DFT results

| crystal | symmetry | case | expt. | theory | remark | result |
|---|---|---|---|---|---|---|
| Zr4Ir2Co | R-3m | - | - | PET-OMat-S (machine-learned potential) | - | shear modulus (Hill average) 34.81 GPa; Young's modulus (Hill average) 97.03 GPa; elastic constant C11 198.5 GPa; elastic constant C12 132.1 GPa; elastic constant C13 130.5 GPa; elastic constant C33 186.8 GPa |
| Y4Zn2Al | R-3m | on the lattice of Ca4Zn2Al | - | AM05 | - | density of states within about 0.2 eV of the Fermi level 1.264 states/eV per atom |
| monoclinic C12H6Se6 | C2/c | under 4 GPa | C12H6Se6 (C2/c): a = 24.64, b = 11.077, c = 5.64 Å (single crystal, 295.02 K, single-crystal X-ray diffraction, on the paper's own axes) | r2SCAN+D3(BJ) | doubtful: two programs disagree under rVV10 | lattice constant b 9.388 Å; lattice constant c 5.776 Å; change in volume -18.07 % |
| rhombohedral Mg2Ni9Sc | R-3m | +1% (0001) biaxial strain | - | PBEsol+DMFT | - | largest lasting moment of a d shell in the paramagnet 0.169 μB; largest instantaneous moment of a d shell 1.000 μB; mass enhancement of the quasiparticles 1.756 |